First-principles data

We ran MEAM (force field) on NiCu3 in R-3m (-0.5% biaxial strain in the (0001) plane) and found that its mean atomic volume is 11 Å³/atom. When ordered NiGe0.125Si0.875 in No. 6 is calculated with GFN1-xTB (tight binding) (remark: doubtful: it relaxed to a cell whose proportions differ from the given one's by over 8%), the mean atomic volume is 14 Å³/atom. We ran r2SCAN on CsCl-type CoFe (at 5 GPa) and found that its mean atomic volume is 11 Å³/atom. Measurements on CoFe (Pm-3m) at ambient pressure find a volume of 11.66 Å³/atom (diffraction). We ran PBE on Ti3Co2Ge2Si in Cmcm and found that its mean atomic volume is 14 Å³/atom. We ran RPBE on rock-salt TiN in Fm-3m (-2% biaxial strain in the (110) plane) and found that its mean atomic volume is 10 Å³/atom. Experimentally, unstrained TiN (Fm-3m) has a volume of 9.51 Å³/atom (diffraction). When Sc4In2AlN7 in No. 160 (-0.75% uniaxial strain along [0001]) is calculated with PET-OMat-S (machine-learned potential), the mean atomic volume is 11 Å³/atom. When SnWS4 in No. 74 (+1% biaxial strain in the (001) plane) is calculated with PBE, the mean atomic volume is 24 Å³/atom. We ran r2SCAN+rVV10 on pyrochlore Lu2Sn2O7 and found that its mean atomic volume is 12 Å³/atom. We ran r2SCAN+D3(BJ) on patronite VS4 in C2/c and found that its mean atomic volume is 21 Å³/atom. When VS4 (C2/c) is measured, the volume is 20.99 Å³/atom (diffraction). We ran PET-OMAD-S+D3(BJ) (machine-learned potential) on GaAlO3 in No. 8 (+2% biaxial strain in the (001) plane) and found that its mean atomic volume is 10 Å³/atom. When Gd2CuS4 in No. 139 is calculated with MACE-MPA-0 (machine-learned potential), the mean atomic volume is 21 Å³/atom. We ran PBEsol on TaCoSi2 in No. 47 and found that its mean atomic volume is 13 Å³/atom. When GaAlN2 in R3m is calculated with SevenNet-l3i5 (machine-learned potential), the mean atomic volume is 11 Å³/atom. When GeZrO3 in No. 38 (at 1.5 GPa) is calculated with PBE, the mean atomic volume is 14 Å³/atom. When PtNiAl2 in Pmn21 (-3% biaxial strain in the (100) plane) is calculated with PBEsol, the mean atomic volume is 13 Å³/atom. When Rb4Au6S5 in No. 157 is calculated with PW91, the mean atomic volume is 32 Å³/atom. When Rb4Au6S5 (P-62c) is measured, the volume is 28.63 Å³/atom (diffraction).